Simulation summary

| Crystal | Space group | Case | experiment | Functional | Remark | Result |
|---|---|---|---|---|---|---|
| cubic perovskite KMnF3 | Pm-3m | - | volume 14.66 Å³/atom (190 K, diffraction) | optB88-vdW | - | volume per atom 14.8 Å3/atom |
| InSb2S4Cl | C2/m | on the r2SCAN+rVV10 structure | band gap 1.8 eV (UV-vis diffuse reflectance) | DD-r2SCANH with spin-orbit coupling | - | theoretical band gap E$_g$ 2.28 eV |
| Pb7Bi4Se13 | C2/m | on the r2SCAN+rVV10 structure | band gap 0.29 eV (monoclinic) | DFT-HSE06 | - | theoretical smallest direct band-gap energy E$_g$,dir 0.95 eV |
| MoPt2-type VPt$_2$ | - | - | a = 2.724 Å (X-ray powder diffraction, on the paper's own axes) | DFT-r2SCAN | - | lattice constant a 2.739 Å; b 3.825 Å; unit-cell parameter c 8.388 Å |
| klockmannite CuSe | P63/mmc | - | formation enthalpy -39.5 kJ/mol, or -0.205 eV/atom (α, 298.15 K, direct synthesis calorimetry) | vdW-DF-cx | - | E$_{form}$ -0.08 eV/atom |
| Mn$_2$Mo$_3$O$_8$ | P6$_3$mc | - | volume 11.48 Å³/atom (293 K, diffraction) | RPBE | - | volume per atom 11.9 Å3/atom |
| rock-salt silver monobromide | Fm$\bar{3}$m | - | shear modulus 8.8 GPa, Young's modulus 25.3 GPa, Poisson's ratio 0.401 (treated as isotropic solid), C11 56 GPa (single crystal, 298 K), C12 33 GPa (single crystal, 293 K, ultrasonic) | DFT-r2SCAN | - | isotropic shear modulus 10.1 GPa; effective isotropic Young modulus Y 28.2 GPa; orientation-averaged Poisson's ratio 0.396; C11 66.3 GPa; C12 35.0 GPa; C13 35.0 GPa |
| bismuth tungsten oxide | Pca2$_1$ | using the r²SCAN-relaxed structure | - | B3LYP | - | theoretical band gap E$_g$ 3.74 eV |
| skutterudite cobalt triarsenide | Im$\bar{3}$ | - | - | RPBE | - | E$_{form}$ -0.21 eV/atom |
| hexagonal Ce$_3$Al | - | - | a = 7.04 Å (Ni3Sn type, low-temperature form) | vdW-DF-cx | - | lattice constant a 6.621 Å; unit-cell parameter c 5.135 Å |
| cubic Laves phase TmPt$_2$ | - | - | volume 17.97 Å³/atom (diffraction) | vdW-DF3-opt2 | - | volume per atom 18.2 Å3/atom |
| α-cobaltous iodide | P$\bar{3}$m1 | - | formation enthalpy -0.306 eV/atom (298 K) | revPBE+D3 | D3 may have made this false | E$_{form}$ -0.03 eV/atom |
| half-Heusler DyNiSb | - | using the r²SCAN-relaxed structure | - | r2SCAN0 | 4f levels left out | theoretical smallest direct band-gap energy E$_g$,dir 2.18 eV |
| zinc-blende ZnSe | F$\bar{4}$3m | - | volume 22.55 Å³/atom (diffraction) | rVV10 | - | volume per atom 23.9 Å3/atom |
| LiCa$_3$OsO$_6$ | R$\bar{3}$c | - | volume 12.17 Å³/atom (290 K, diffraction) | DFT-PBEsol | - | volume per atom 11.8 Å3/atom |
| sulvanite Cu3NbSe4 | P-43m | - | smallest direct gap 2.45 eV (powder, optical absorption) | B3LYP | - | theoretical smallest direct band-gap energy E$_g$,dir 3.13 eV |
| tetragonal bismuth(III) oxychloride | - | - | a = 3.887, c = 7.354 Å (single crystal, single-crystal X-ray diffraction) | revPBE | it relaxed far from the starting structure | lattice constant a 3.925 Å; unit-cell parameter c 10.138 Å |
| CdI2-type nickel ditelluride | - | - | - | r2SCAN+rVV10 | - | longitudinal sound velocity 3.44 km s⁻¹; shear-wave speed 1.87 km s⁻¹; Debye temperature (Θ$_D$) 208 K |
| TiRh$_3$ | Pm$\bar{3}$m | - | Debye temperature 526 K (calorimetric) | DFT-PBEsol | - | longitudinal sound velocity 6.47 km s⁻¹; shear-wave speed 3.65 km s⁻¹; Debye temperature (Θ$_D$) 500 K |
| α-tristrontium phosphate | R$\bar{3}$m | - | - | optB88-vdW | - | C33 200 GPa; C44 46.2 GPa; C66 46.0 GPa |
| terbium(III) phosphate | I4$_1$/amd | - | refractive index 1.677 (at 589 nm, in the basal plane) | r2SCAN0 | of the electrons alone, at long wavelengths | refractive index n 1.71; birefringence δ 0.0895 |
| HoIr$_2$ | Fd$\bar{3}$m | - | volume 17.51 Å³/atom (diffraction) | MS2 | - | volume per atom 17.3 Å3/atom |
| wolframite InTaO4 | P2/c | - | volume 11.98 Å³/atom (diffraction) | DFT-r2SCAN | - | volume per atom 12.1 Å3/atom |
| ZnB12O14(OH)10 | P21/c | on the r2SCAN+rVV10 structure | - | DFT-HSE06 | - | theoretical smallest direct band-gap energy E$_g$,dir 7.94 eV |